Formula	Space group	System	observed	Method	Remark	Result
nickel diarsenide	Fm-3m	(111) slab, d_slab = 10.0 Å	-	DFT-PBEsol	-	average nearest-neighbor distance ⟨dNN⟩ 2.474 Å; z_max − z_min of the slab's atomic positions 8.130 Å; shortest nearest-neighbor distance 2.460 Å
YAlO3	R32	-	YAlO3 (perovskite, Pnma): formation enthalpy = -1813.4 kJ/mol (298 K)	DFT-PBE	-	ΔHf -3.11 eV/atom
As2GaIn3P2	Amm2	neutral arsenic-on-indium antisite (site 1 of 2), 32-atom cell, chemical potentials of the pure elements	-	DFT-PBEsol	-	formation enthalpy 1.59 eV
monoclinic Y2O3	C2/m	(100) surface, 4.5 Å film	Y2O3 (Ia-3): electron affinity = 1.84 eV	DFT-r2SCAN	-	EA 1.64 eV
AlAs4Ga2In	Pm	-	-	DFT-r2SCAN	doubtful: it includes the strain energy of another functional's geometry	ΔH_mix relative to InGaAs2 (P3m1) and AlGaAs2 (P3m1) -0.146 meV per atom
orthorhombic magnesium germanium nitride	Pna21	(100) slab, d_slab = 13.9 Å	MgGeN2 (Pna21): band gap = 4.28 eV (film, optical transmittance)	DFT (LDA)	-	computed lowest direct bandgap 1.331 eV
As6BGa5	P3m1	neutral vacancy on the arsenic sublattice (site 4 of 6), cell size N_atoms = 48	-	DFT-PBEsol	doubtful: the moment doesn't fit the electron count, so bands are partly filled on this k-mesh	total spin magnetic moment of the cell 0.556 μB; highest spin moment of any atom 0.106 μB
HfN5Ti2Zr2	R3m	-	-	WC	-	density of states N(E) averaged over approximately EF ± 0.4 eV 0.356 states/eV per atom